Calculated properties

GGA-PBEsol gives orthorhombic rubidium germanium trichloride (RbGeCl3) in No. 63 an atomic volume of 26.6 A^3/atom. Experiment gives RbGeCl3 (P21/m) a volume of 30.86 Å³/atom (diffraction).

r2SCAN meta-GGA predicts that orthorhombic ordered Cu2Cd0.5Hg0.5I4 in No. 38 has an atomic volume of 33.3 A^3/atom.

GGA-PBEsol predicts that monoclinic Cu5NiRh2 in No. 12 has a formation energy from the elements of 0.12 eV/atom.

GGA-PBEsol gives tetragonal Ni2Co2Fe3Mn3 in No. 99 (-0.75% biaxial strain parallel to (001)) (remark: doubtful) a strain component in the direction normal to (001) of 0.627 %.

HSE06+D3(BJ) predicts that orthorhombic dicopper telluride (Cu2Te) in No. 63 (-1% biaxial strain parallel to (010)) has a calculated band gap Eg of 0.00 eV. Experiment gives unstrained Cu2Te (hexagonal) a band gap of 1.1 eV (300 K, direct, uncertain).

r2SCAN meta-GGA predicts that HfV3O8 in C2/m has a net spin moment of 0.25 μB per atom.

HSE06 hybrid DFT predicts that tetragonal CuNi2Pd4Co in No. 99 (+1% biaxial strain parallel to (001)) (remark: doubtful: it relaxed to a cell whose proportions differ from the given one's by over 8%) has a net spin moment of 0.70 μB per atom.

BEEF-vdW predicts that tetragonal Ni2UB2C in No. 139 (uniaxial strain ε = +2.25% along [110]) has a calculated band gap Eg of 0.00 eV.

WC gives tetragonal LiAg2SbS4 in No. 121 a C33 of 64.33 GPa, a C44 of 16.80 GPa, a Hill-averaged Poisson ratio of 0.399, a polycrystalline longitudinal sound velocity of 3.689 km s⁻¹, a polycrystalline shear wave velocity of 1.514 km s⁻¹ and a θD from the mean sound velocity of 179.0 K.

rev-vdW-DF2 predicts that demicheleite-(Cl) (bismuth thiochloride) in No. 62 has an atomic volume of 25.7 A^3/atom. As measured, it has a volume of 25.33 Å³/atom (diffraction).

r2SCAN meta-GGA predicts that orthorhombic tellurium(IV) oxide (TeO2) in No. 46 has a distance from oxygen to the furthest atom in its first coordination sphere of 2.104 angstrom.

SevenNet-0 (machine-learned potential) predicts that cubic PbPt7 in No. 225 (-1% biaxial strain parallel to (110)) has an atomic volume of 16.5 A^3/atom.

GGA-PBEsol gives cubic CoCsO2 in No. 227 a net spin moment of 0.41 μB per atom.

PET-OMat-S (machine-learned potential) predicts that cubic Tl3SbBr6 in No. 225 has a lowest zone-center optical phonon frequency (negative if imaginary) of -43.05 cm^-1.

EAM (force field) gives trigonal Al4Cu5Ni in No. 156 a modulus of rigidity (Hill average) of 21.68 GPa, a Young's modulus (Voigt–Reuss–Hill average) of 59.56 GPa, a C11 of 105.0 GPa, a C12 of 71.93 GPa, a C13 of 54.10 GPa and a C33 of 135.6 GPa.

rMS-RPBEl predicts that trigonal PbAs2O6 in No. 162 (same cell size and shape as PbV2O6) has a hole effective mass (harmonic mean over directions) of 0.616 m_0.

r2SCAN meta-GGA gives tetragonal Ga3BP4 in No. 121 (I-42m atomic arrangement) a hole effective mass (harmonic mean over directions) of 0.261 m_0 and an energy relative to the ordered P-4m2 structure of -54.99 meV atom⁻¹.

PET-OMat-S (machine-learned potential) predicts that monoclinic Zn4BeMgS6 in No. 8 (uniaxial strain ∥ [100]: +2%, transverse dimensions constant) has an energy relative to the unstrained structure of 2.702 meV atom⁻¹ and a tension-positive uniaxial stress of 2.179 GPa.

DFT-LDA gives cubic FeCrTa2 in No. 225 a DOS near EF (about ±0.4 eV) of 0.712 states/eV per atom.

HSE06 hybrid DFT predicts that tetragonal Ru2GdSi2 in No. 139 has an atomic volume of 16.6 A^3/atom.

WC gives trigonal VNbTaN3 in No. 156 (+1% biaxial strain parallel to (0001)) a calculated band gap Eg of 0.00 eV.

r2SCAN meta-GGA gives monoclinic Zn5SrTe6 in No. 12 a mean bond length between the Zn site and its 6 nearest neighbours of 2.999 angstrom.

DFT-LDA gives tetragonal InLa2O2 in No. 139 (+0.8% biaxial strain parallel to (001)) (remark: doubtful: the average over energy may be far from the value at the Fermi level itself, and can even change the other way) a DOS near EF (about ±0.2 eV) of 0.921 states/eV per atom.

LAK predicts that tetragonal GaIn2Te2S in No. 99 (at 4 GPa) has a DOS near EF (about ±0.2 eV) of 0.347 states/eV per atom.